Calculated properties

Compound & Symmetry & Case & Method & Remark & Formation enthalpy [eV/atom] & measured \\
\hline
CaPtO3 & No. 63 & - & optB86b-vdW & - & -1.8 & - \\
Nb2C & Pnma & on the r2SCAN structure & RPA & - & -0.6 & Nb2C (phase not stated): formation enthalpy -186.3 kJ/mol (298 K) \\
MoPt2-type VPt2 & - & - & PBE+D3 & - & -0.6 & formation enthalpy -111.6 kJ/mol (direct synthesis calorimetry at 1473 K) \\
L21 Ni2MnGa & - & - & LAK & - & -0.4 & formation enthalpy -119.2 kJ/mol (298 K, direct reaction calorimetry) \\
FeOCl & Pmmn & - & RPBE & it relaxed far from the starting structure & -1.0 & formation enthalpy -407.1 kJ/mol (298 K) \\
rubidium titanyl arsenate (RbTiO(AsO4)) & No. 33 & - & r2SCAN+D3 & - & -2.4 & - \\
double perovskite Ca2AlTaO6 & - & - & PBE0 & - & -3.2 & - \\
lithium tungstate-I & - & - & MS2 & - & -2.3 & formation enthalpy -1603.7 kJ/mol, or -2.3745 eV/atom (hexagonal, 298 K) \\
Lu5Sn3 & No. 193 & - & PBE0 & - & -0.8 & - \\
erbium aluminum garnet (Er3Al5O12) & - & - & optB86b-vdW & - & -3.5 & - \\
Li2In2GeSe6 & No. 9 & - & vdW-DF3-opt2 & - & -0.7 & - \\
ICl & P21/c & - & BLYP & it relaxed far from the starting structure & -0.2 & formation enthalpy -8.4 kcal/mol (298 K) \\
Cs2MgSn3Se8 & No. 19 & - & AM05 & - & -0.7 & - \\
Zr2Ga & No. 140 & - & rVV10 & - & -0.4 & formation enthalpy -160.2 kJ/mol (powder, high-temperature direct synthesis calorimetry) \\
B20 PdGa & - & - & HSE06 & - & -0.8 & formation enthalpy -143.2 kJ/mol (powder, direct synthesis calorimetry) \\
zinc-blende GaN & F-43m & - & LDA & - & -0.8 & GaN (P63mc): formation enthalpy -160 kJ/mol (298 K, thermochemical tables) \\
CeMoO4Cl & No. 7 & - & optB86b-vdW & - & -2.6 & - \\
sylvanite AgAuTe4 & - & - & PBE+D3 & - & -0.1 & - \\
1T-PtS2 & P-3m1 & - & rVV10 & - & -0.4 & formation enthalpy -0.376 eV/atom (298 K) \\
calciotantite (CaTa4O11) & - & - & r2SCAN0 & - & -3.3 & - \\
CaZn2N2 & No. 164 & - & r2SCAN+D4 & - & -0.6 & - \\
Na5Al3F14 & P4/mnc & - & r2SCAN & - & -3.5 & formation enthalpy -7580 kJ/mol, or -3.57 eV/atom (298 K, thermochemical tables) \\
Cs3Sb2Br9 & P-3m1 & - & optB88-vdW & - & -1.3 & - \\
Sr2SnS3F2 & Pnma & - & LAK & - & -2.5 & - \\
SrCd2Sb2 & No. 164 & - & PBEsol & - & -0.5 & - \\
CaNb2O6 & Pbcn & - & LDA & - & -3.2 & formation enthalpy -2675.2 kJ/mol (298 K) \\
YAu2 & No. 139 & - & PBE+D3 & - & -0.9 & formation enthalpy -253.8 kJ/mol (high-temperature direct synthesis calorimetry) \\
zircon-type terbium phosphate & - & - & revTPSS & - & -3.1 & formation enthalpy -1969 kJ/mol (powder, 298.15 K, oxide-melt solution calorimetry) \\
dimolybdenum carbide (Mo2C) & No. 60 & - & B3LYP & - & -0.1 & formation enthalpy -52.3 kJ/mol (orthorhombic, 298 K) \\
Bi6Cu3S10I & No. 62 & - & MS2 & - & -0.3 & - \\
rock salt silver bromide & No. 225 & - & r2SCAN+rVV10 & - & -0.4 & formation enthalpy -100.37 kJ/mol (298 K) \\
indium(I) bromide (InBr) & No. 63 & - & MS2 & - & -0.6 & formation enthalpy -0.9084 eV/atom (298 K) \\